How well do first-principles methods describe rhombohedral Se (R-3)?

Lattice constant a: calculated: HSE06+D3 11.29 Å | expt.: 11.362 Å (rhombohedral Se6 (cyclohexaselenium), 293 K, X-ray diffraction); 11.4 Å (rhombohedral, X-ray diffraction); 11.36 Å (rhombohedral)
Lattice constant c: calculated: HSE06+D3 4.833 Å | expt.: 4.429 Å (diffraction); 4.47 Å (rhombohedral, X-ray diffraction); 4.43 Å (rhombohedral)
Density: calculated: HSE06+D3 4.424 g/cm³ | expt.: 4.71 g/cm³ (rhombohedral Se6)
Volume: calculated: rev-vdW-DF2 25.94 Å³/atom; HSE06+D3 29.64 Å³/atom; vdW-DF3-opt2 25.97 Å³/atom; LDA 23.47 Å³/atom; r2SCAN+D3(BJ) 27.29 Å³/atom; rVV10 27.64 Å³/atom | expt.: 27.51 Å³/atom (diffraction)
Band gap: calculated: PBEsol+D3+SOC 1.38 eV; rVV10 0.93 eV; DD-r2SCANH 2.30 eV; GLLB-SC 2.62 eV; LDA 0.66 eV; vdW-DF3-opt2 0.94 eV; DD-PBE0 2.32 eV; rSCAN 1.74 eV; HSE06+D3 2.42 eV; LDA (VWN) 1.35 eV | expt.: 1.9 eV (rhombohedral (Se6 rings))